Computed values

crystal & symmetry & system & experiment & method & remark & E_f [eV per atom] \\
\hline
CsV2P2 & I4/mmm & - & - & MACE-MPA-0 (machine-learned potential) & - & -0.54 \\
TiSi & #65 & - & TiSi (Pnma): formation enthalpy = -0.752 eV/atom (direct reaction calorimetry) & rSCAN & doubtful: it includes the strain energy of another functional's geometry & -0.53 \\
ordered Cd0.5Mg0.5S0.5Se0.5 & #156 & - & - & PET-MAD-S 1.6+D3(BJ) (machine-learned potential) & - & -1.20 \\
ordered Hf0.25Zr0.75N & #12 & - & - & rev-vdW-DF2 & doubtful: it includes the strain energy of another functional's geometry & -2.06 \\
MoVSe4 & #7 & - & - & SCAN & doubtful: it includes the strain energy of another functional's geometry & -0.37 \\
VPt2Te6 & - & sheet & - & MACE-MPA-0 (machine-learned potential) & - & -0.34 \\
Li5HfP3 & #15 & - & - & rSCAN & doubtful: it includes the strain energy of another functional's geometry & -0.92 \\
AlPO4 & #121 & - & AlPO4 (phase not stated): formation enthalpy = -1733.8 kJ/mol (single crystal, 298 K) & SevenNet-0 (machine-learned potential) & doubtful: it includes the strain energy of another functional's geometry & -2.34 \\
Ca3Hf3Pb2C2 & #115 & - & - & PET-MAD-S 1.6 (machine-learned potential) & - & -0.36 \\
Ag2CuIn & Pmm2 & - & - & PBE & - & 0.02 \\
TlGaAlP3 & Imm2 & - & - & PBEsol & - & -0.23 \\
BaZnOSe & #6 & - & - & SevenNet-l3i5 (machine-learned potential) & - & -1.64 \\
Cd4Hg2SSe5 & #156 & - & - & PBE & - & -0.47 \\
ordered Sc2Se1.5Te1.5 & - & 2D form & - & revTPSS & doubtful: it includes the strain energy of another functional's geometry & -1.48 \\
CdHg2Te3 & Cm & - & - & r²SCAN & doubtful: it includes the strain energy of another functional's geometry & -0.31 \\
ordered Sr0.5Ba0.5ZrO3 & #123 & - & - & PBEsol & - & -3.39 \\
HfSiC2 & #156 & - & - & PET-OMat-S (machine-learned potential) & - & -0.12 \\
LiMn2InTe4 & #121 & - & - & PBEsol & doubtful: it includes the strain energy of another functional's geometry & -0.24 \\
LiPdCu & #74 & - & - & PBE & - & -0.23 \\
Mn5Sn3Ge4 & #107 & - & - & PBE & - & 0.05 \\
Sn2Si2CGe3 & #6 & - & - & r2SCAN+rVV10 & doubtful: it includes the strain energy of another functional's geometry & 0.23 \\
NiAs-type PdSb & - & initial symmetry P63/mmc & - & MACE-MPA-0 (machine-learned potential) & - & -0.45 \\
MoFeB2 & I41md & - & - & PBE & - & -0.38 \\
NaH2N & #82 & - & NaH2N (Fddd): formation enthalpy = -118.8 kJ/mol (298 K) & PBEsol & - & -0.41 \\
InScO3 & #8 & - & - & LDA & doubtful: it includes the strain energy of another functional's geometry & -2.83 \\
Pt2Zn3 & P63/mmc & - & - & PBE & doubtful: it includes the strain energy of another functional's geometry & -0.27 \\
Na2PO8Cl & #143 & - & - & PBEsol & - & -1.05 \\
Ru2CoRh & Pmm2 & - & - & r²SCAN & not the ground state; doubtful: it includes the strain energy of another functional's geometry & 0.11 \\
WS3 & P21/c & - & - & PBEsol & - & -0.35 \\
fluorite-type PtGa2 & - & - & - & r²SCAN & - & -0.64 \\
RbK2VO3 & P213 & - & - & PBE+U & - & -1.87 \\
ordered Zr0.5Ti0.5SSe & #156 & - & - & optB88-vdW & - & -1.44 \\